Task: estimate the BEEF-vdW result for the (001) surface plane of RhCo4 (I4/mmm) (8.7 Å slab).
Answer: work function 4.6 eV

Measurements on undoped HfS3 (monoclinic P2_1/m, P21/m) find a band gap of 2.45 eV (single crystal, UV-VIS absorption).
Q: What does HSE06+D3 give for Ru substituting for Hf in HfS3 (P21/m) (1 in 8)?
A: The theoretical widest band gap in the vicinity of the Fermi level is 2.185 eV and the theoretical HOMO-LUMO energy gap ΔE_HL is 2.185 eV.

Q: What does PET-MAD-S 1.6 (machine-learned potential) give for Ra4TeSH4 (Cmmm)?
A: The ΔH_f is -1.1 eV atom⁻¹.

Task: estimate the r²SCAN+rVV10 result for the (100) surface of ZrPd2Cu (Pmmn) (9.1 Å film).
Answer: surface energy γ 2.0 J m-2

Task: estimate the optPBE-vdW result for the (110) surface of Ni5CuAl4 (P4/mmm) (8.1 Å film).
Answer: work function 4.9 eV

Task: estimate the PET-OMat-S (machine-learned potential) result for Na6CdGe2 (C2/m).
Answer: bulk modulus 17 GPa

Q: What does OFR2 give for SrAs3 (C2/m)?
A: The DOS within ~0.4 eV of E_F is 0.112 states/eV per atom.

Q: What does PBEsol+DMFT give for a (0001)-oriented slab of RuIr2Co2 (about 10 Å thick, orientation given in the ordered crystal's axes, with copper in place of the outermost iridium)?
A: The largest persistent d-electron local moment in the paramagnet is 0.688 μB, the maximum instantaneous local moment of a d shell is 1.601 μB and the QP mass enhancement is 1.863.

Q: What does r²SCAN+rVV10 give for a neutral Sr vacancy in SrPt3Si2 (P63/mmc) (36-atom supercell, elemental reference states) (remark: doubtful: it includes the strain energy of another functional's geometry)?
A: The E_form is 4.4 eV.

Q: What does r²SCAN+SOC give for an In-for-Zn substitution in Sc3Co2Zn3 (P31m) (1-in-9 replacement)?
A: The DOS within ~0.4 eV of E_F is 0.774 states/eV per atom.

Task: estimate the r2SCAN meta-GGA result for Cs2SnPbBr6 (P4/m).
Answer: volume per atom 40 Å3/atom

Q: What does HSE03 give for an isolated sheet of CdI2 (P-3m1) (4 monolayers)?
A: The E_vac − E_CBM is 3.7 eV.

In experiments on CaGeO3 (perovskite, Pnma), the density is 5.17 g/cm³.
Q: What does r2SCAN meta-GGA give for CaGeO3 (R-3)?
A: The cell parameter a is 5.159 Å, the lattice parameter c is 15.18 Å, the crystal density is 4.577 g/cm3, the mean distance to the closest neighbouring atom is 1.967 Å and the shortest nearest-neighbor distance is 1.895 Å.

Q: What does HSE06 hybrid DFT give for a neutral Mg-on-Sb antisite (site 3 of 3) in MgLa2Ni3Sb4 (P-4m2) (30-atom cell)?
A: The DOS within ~0.4 eV of E_F is 0.302 states/eV per atom.

Q: What does PET-OMat-S (machine-learned potential) give for an Ag-for-Cd substitution (site 1 of 3) in MgCd3Hg2Te6 (P3m1) (1-in-9 replacement)?
A: The substitutional energy is 0.9 eV.

Task: estimate the PET-OMAD-S (machine-learned potential) result for BaMgAu2Zn2 (P-3m1).
Answer: C44 17.79 GPa, Poisson's ratio (Hill) 0.329, isotropic aggregate V_P 3.218 km s⁻¹, aggregate shear-wave velocity V_S 1.623 km s⁻¹ and Θ_D (elastic) 193.8 K

Task: estimate the rVV10 result for an isolated sheet of TiSn2Pt2Se10 (C2/m) (2 monolayers).
Answer: cleaving energy 0.4 J m-2

Q: What does DFT (PBEsol) give for the (010) surface of In3Al2PSb4 (Cm) (6.6 Å film)?
A: The ionization energy is 4.8 eV.

Task: estimate the DFT (PBEsol) result for a neutral C antisite on the N site in NbMo3C2N2 (P-6m2) (32-atom supercell, elemental reference states).
Answer: E_form 1.6 eV

Task: estimate the SCAN+rVV10 result for BeCu2Br4 (I-42m).
Answer: average electron effective mass 0.28 m_e

Task: estimate the SevenNet-l3i5 (machine-learned potential) result for RuCo5Cu2 (Immm).
Answer: volume per atom 11 Å3/atom

In experiments on NbCo2Al (Fm-3m), the ordered moment is 0.67 μB (for Co).
Task: estimate the TM result for Heusler NbCo2Al (Fm-3m).
Answer: DOS within ~0.4 eV of E_F 0.285 states/eV per atom, spin polarization near E_F 90.10 % and largest atomic spin magnetic moment 1.067 μB

Q: What does HSE06 hybrid DFT give for an In-for-Al substitution in Nb2WAlC2 (P63mc) (1-in-8 replacement)?
A: The DOS within ~0.4 eV of E_F is 0.320 states/eV per atom.

Task: estimate the AM05 result for a Ce-for-Ti substitution in rutile TiO2 (P42/mnm) (1-in-8 replacement) (remark: doubtful: it includes the strain energy of another functional's geometry).
Answer: substitutional energy -0.1 eV